Calculations on ordered Mg₁.₅Cd₀.₅SnS₃ (space group P4mm, No. 99) with rev-vdW-DF2 yield a density of states within about 0.4 eV of the Fermi level of 0.065 states/eV per atom.
Calculations on SrCoGaO₆ (space group P3̄1c, No. 163) with DFT-PBEsol yield a volume of 12.8 Å³/atom.
Calculations on Nb₂MoRu₄Ag (space group P4/mmm, No. 123) with rMS-RPBEl yield a density of states within about 0.2 eV of the Fermi level of 0.782 states/eV per atom.
Calculations on Zn₃P₂O₈ (space group P1̄, No. 2) with hybrid DFT (HSE06) yield a volume of 11.4 Å³/atom. Experiment gives Zn3P2O8 (C2/c) a volume of 12.80 Å³/atom (diffraction).
Calculations on Ti5Ge (space group P-62m) with HISS yield a calculated band gap of 0.00 eV.
With vdW-DF3-opt2, we obtain for MoVGaC (space group P3̄m1, No. 164) a calculated band gap of 0.00 eV.
Calculations on PtCu (space group P2₁3, No. 198) with DFT (r2SCAN) yield a Poisson's ratio (Hill average) of 0.481, a longitudinal speed of sound in a polycrystal of 3.719 km/s, a transverse speed of sound in a polycrystal of 0.716 km/s and an elastic Debye temperature of 101.6 K. In the lab, PtCu (R-3m) shows a Debye temperature of 314 K (from the low-temperature heat capacity, on a sample with 50.44 at.% Pt).
With MACE-MPA-0 (machine-learned potential), we obtain for ordered Sr₀.₂Ca₀.₈O (space group C2/m, No. 12) a volume of 14.8 Å³/atom.
With WC, we obtain for SnSi₅ (space group P2/c, No. 13) (lattice parameters set to GeSi₅ values) (remark: doubtful: the gap is so narrow that the bands may be crossed or inverted) a calculated band gap of 0.03 eV.
Calculations on ordered Sr₃Si₀.₅Ge₀.₅O (space group P4/mmm, No. 123) with hybrid DFT (HSE06) (remark: without LO-TO splitting) yield a highest zone-center phonon frequency of 384 cm-1.
With SevenNet-l3i5 (machine-learned potential), we obtain for BiGa₂AlN₄ (space group I4̄, No. 82) (remark: without LO-TO splitting) a highest zone-center phonon frequency of 615 cm-1.
With PET-OMat-S (machine-learned potential), we obtain for Zr₂InN MAX phase (strained +4.5% in shear between [0001] and [11̄00]) an energy relative to the unstrained cell of 7.905 meV/atom and a shear stress of 3.188 GPa.
With DFT-PBEsol, we obtain for Ge5Si4C (space group Imm2) (at 2.5 GPa) a volume of 18.6 Å³/atom.
With HISS, we obtain for Ti2CoAl5 (space group C2/m) a lowest optical phonon at the zone centre (negative if imaginary) of -74.84 cm⁻¹.
Calculations on Hf2Sn3Te10 (space group C2/m) with rev-vdW-DF2 yield a volume of 31.3 Å³/atom.
Calculations on SiO₂ (space group P2₁, No. 4) with SevenNet-0 (machine-learned potential) yield a volume of 15.8 Å³/atom. In the lab, SiO2 (P3121) shows a volume of 12.56 Å³/atom (diffraction).